Calculated properties

Experiment gives unstrained WRu (phase not stated) a band gap of 0 eV (a metal, no gap). With HSE, we obtain for intermetallic WRu (Pm-3m) (on the lattice of TiRu) a calculated E_gap of 0.00 eV.
Experimentally, CoFe (Pm-3m) has a volume of 11.66 Å³/atom (diffraction). With rVV10, we obtain for B2 CoFe (Pm-3m) an average volume per atom of 11.6 Å3/atom.
Calculations on intermetallic La3Cu4Ga4 (I-43m) with r²SCAN yield an average volume per atom of 20.0 Å3/atom.
With HSE, we obtain for the barium lead oxide BaPbO2 (P4/mmm) (on the lattice of BaCaO2) a calculated E_gap of 1.03 eV.
With r2SCAN+D3(BJ), we obtain for Pt2 S2 Se4 Ti1 (Cm) (+1.5% shear strain between [100] and [010]) an E(ε) − E(0) of 0.678 meV/atom and a shear stress component of 0.697 GPa.
Calculations on At2 Ca1 (P-3m1) (+3% biaxial strain in the (0001) plane) with HSE06+D3 yield a lattice parameter a of 4.727 Å, a unit-cell parameter c of 7.199 Å, a D_calc of 5.484 g/cm³, an average distance from each atom to its closest neighbor of 3.263 Å, a min. At–1NN distance of 3.263 Å and a longest At–neighbour distance in the first coordination sphere of 3.263 Å.
Calculations on the chromium zirconium sulfide Cr2ZrS4 (C2/m) (spins ferromagnetic) with vdW-DF2 yield a DOS within ~0.4 eV of EF of 0.590 states/eV per atom, a spin polarization near the Fermi level of 11.19 % and a highest spin moment of any atom of 2.881 Bohr magnetons.
Calculations on Ag1 As1 Ga3 P1 Se2 (P2) (P2 order) with PET-OMAD-S (machine-learned potential) yield a bulk modulus K of 63 GPa.
Calculations on Ca2 Ge2 Mn1 O7 (P-42_1m) with PBE+U yield an average volume per atom of 14.7 Å3/atom.
Calculations on Ti3Se4 (C2/m) with HSE (remark: doubtful) yield a highest spin moment of any atom of 0.874 Bohr magnetons.
With EAM (force field), we obtain for intermetallic Ta4Mo (R-3m) a bulk modulus K of 203 GPa.
With GGA-PBEsol, we obtain for ordered NaAl0.5Ga0.5S2 (C2) (remark: doubtful) a hole eff. mass (directional harmonic avg.) of 0.829 m₀.
With GGA-PBEsol, we obtain for Na2 S4 Si1 Zn1 (I-4) (at 2 GPa) a hole eff. mass (directional harmonic avg.) of 0.657 m₀, a C11 of 93.67 GPa, a C12 of 38.02 GPa, a C13 of 39.24 GPa and a C33 of 35.73 GPa.
Calculations on intermetallic W4Ir3RhCo2 (C2) with r²SCAN (remark: doubtful: it includes the strain energy of another functional's geometry) yield an enthalpy of formation of -0.05 eV per atom.
Calculations on SeO2 (Aea2) with LDA+SOC (remark: doubtful) yield a hole eff. mass (directional harmonic avg.) of 1.658 m₀.
Calculations on intermetallic Ta5Nb4 (Fmmm) with PET-OMAD-S (machine-learned potential) yield an average volume per atom of 17.6 Å3/atom.